crystal  symmetry  system  theory  remark  result  measured
face-centered tetragonal indium  -  biaxial ε_∥ = +1.2%, (001) plane  PBE  -  theoretical VBM–CBM gap 0.00 eV  unstrained In (I4/mmm): band gap = 0 eV (a metal, no gap)
Hf3Cr2Ga3  P6_3/mcm, No. 193  -  PBE  -  ΔE_f -0.28 eV atom⁻¹  -
CuIn2GeO6  P-6m2  +1.2% biaxial strain in the (0001) plane  r2SCAN  -  near-Fermi-level density of states (DOS, window half-width ≈ 0.2 eV) 0.075 states/eV per atom; spin polarization near E_F -51.35 %; highest spin magnetic moment among all atomic sites 0.714 μ_B; elastic strain energy 2.079 meV/atom; average in-plane stress (tensile positive) 2.495 GPa  -
Sc2Al3B3N8  Pm  -  LDA  -  directionally averaged hole effective mass (harmonic mean) 1.358 m_e  -
NiFe  Pm-3m, No. 221  -  MEAM (force field)  -  energy per atom referenced to the P-6m2 structure 21.01 meV/atom  -
ZrSiC2  P3m1, No. 156  biaxial ε_∥ = -0.8%, (0001) plane  PBEsol  doubtful  mean electronic dielectric constant ε_∞ 15.90; polarization-averaged long-wavelength refractive index 3.988  -
VNbC2  P-6m2, No. 187  at the lattice parameters of TaNbC2  WC  -  theoretical VBM–CBM gap 0.00 eV  -
Hf2Zr2NbC3N2  Imm2, No. 44  biaxial ε_∥ = -4.5%, (100) plane  r2SCAN  -  largest N–ligand distance in the first coordination shell 2.319 angstrom; out-of-plane strain normal to (100) 2.733 %  -
AuHg3  Pm-3n, No. 223  -  PBE  -  ΔE_f 0.13 eV atom⁻¹  -
YScGaN3  P3m1, No. 156  -  PBEsol  -  arithmetic mean of the Voigt and Reuss shear moduli 80.10 GPa; Hill-averaged Young's modulus 211.3 GPa; elastic stiffness constant C11 347.2 GPa; elastic stiffness constant C12 140.1 GPa; elastic stiffness constant C13 100.3 GPa  -
gamma-indium monoselenide  -  -  GW (G₀W₀@PBE)  -  theoretical minimum vertical band gap 0.888 eV  smallest direct gap = 1.35 eV (rhombohedral)
Fe4PtPdNi2  Pmm2, No. 25  biaxial ε_∥ = -3%, (100) plane  PBEsol  -  magnetic moment 1.60 μ_B/atom  -
W3MoO12  P4/mmm, No. 123  ε_[001] = -2%, uniaxial  SevenNet-l3i5 (machine-learned potential)  -  volume per atom 14.1 Å³ per atom  -
NbZrCN  P4/mmm, No. 123  pressure: 12 GPa  PBEsol  -  a-axis length 3.130 angstrom; unit-cell parameter c 4.472 angstrom; mass density 7.965 g/cm3; average nearest-neighbor distance ⟨d_NN⟩ 2.213 angstrom; shortest Zr–neighbor distance in the first coordination shell 2.213 angstrom; largest Zr–ligand distance in the first coordination shell 2.236 angstrom  -
Ga3PAs2  P6_3mc, No. 186  -  PBEsol  -  E − E(P3m1 order, 33% unlike pairs) -0.005 meV/atom  -
Nb4TaVC2N4  Cm, No. 8  ε_[100] = +2%, uniaxial  r2SCAN  -  a-axis length 6.027 angstrom; cell length b 5.658 angstrom; unit-cell parameter c 7.760 angstrom; mass density 8.746 g/cm3; average nearest-neighbor distance ⟨d_NN⟩ 2.208 angstrom; shortest Ta–neighbor distance in the first coordination shell 2.215 angstrom  -
CaPbTe2  P4/mmm, No. 123  biaxial ε_∥ = +1.6%, (001) plane  LDA  -  theoretical VBM–CBM gap 0.80 eV  -
BaSrV2O6  P4/mmm, No. 123  -  LDA  -  theoretical VBM–CBM gap 0.00 eV  -
yttrium scandate  P6_3/mmc, No. 194  ε_[1-100] = +1.6%, uniaxial  HSE06  -  theoretical VBM–CBM gap 4.89 eV  YScO3 (amorphous): band gap = 6.0 eV (film)
tin(IV) sulfide  I4/m, No. 87  ε_[001] = -1.5%, uniaxial  SevenNet-0 (machine-learned potential)  -  volume per atom 28.5 Å³ per atom  -
HgP4  P41212  -  r2SCAN  -  volume per atom 21.0 Å³ per atom  -
elemental silver  -  -  PBE  -  average v_F 14.10 10⁵ m/s  -
InAg3O2  Cmme, No. 67  -  PET-OMat-S (machine-learned potential)  doubtful: it relaxed to a cell whose proportions differ from the given one's by over 8%  volume per atom 19.7 Å³ per atom  -
Ti4AlN3 MAX phase  -  biaxial ε_∥ = -0.8%, (0001) plane  CHGNet 0.3.0 (machine-learned potential)  -  volume per atom 11.4 Å³ per atom  unstrained Ti4AlN3 (P63/mmc): volume = 11.33 Å³/atom (diffraction)
PZO  Amm2, No. 38  -  GLLB-SC  -  directionally averaged hole effective mass (harmonic mean) 0.734 m_e  -
Ti2AlN3  P6_3mc, No. 186  -  PBE  -  lowest optical-branch frequency at the BZ center (negative for an imaginary mode) 88.79 cm^-1  -
Hf4ZrN5  R-3m  +3% biaxial strain in the (010) plane  PET-OMAD-S (machine-learned potential)  -  volume per atom 11.9 Å³ per atom  -
MgZnO2  P-3m1, No. 164  -  PBEsol  without LO-TO splitting  highest optical phonon frequency at Γ 641 cm^-1  -
GaSb2P2As  P3m1, No. 156  -  LDA  -  near-Fermi-level density of states (DOS, window half-width ≈ 0.2 eV) 0.256 states/eV per atom  -
InGaPSb  Pmm2, No. 25  biaxial ε_∥ = +2%, (001) plane  B3PW91  doubtful: the run may have ended in a false, metastable or unconverged electronic or spin state  theoretical VBM–CBM gap 0.27 eV  -
spinel magnesium gallate  -  pressure: 1.5 GPa  PBEsol  -  a-axis length 8.342 angstrom; mass density 5.212 g/cm3; average nearest-neighbor distance ⟨d_NN⟩ 1.975 angstrom; shortest Mg–neighbor distance in the first coordination shell 1.965 angstrom; largest Mg–ligand distance in the first coordination shell 1.965 angstrom; change in cell volume -0.824 %  MgGa2O4 (inverse spinel, Fd-3m) at ambient pressure: density = 5.33 g/cm³; MgGa2O4 (spinel, Fd-3m) at ambient pressure: a = 8.282 Å
PbMnPtO4  Pbam, No. 55  -  PBE+U  -  magnetic moment 0.00 μ_B/atom  -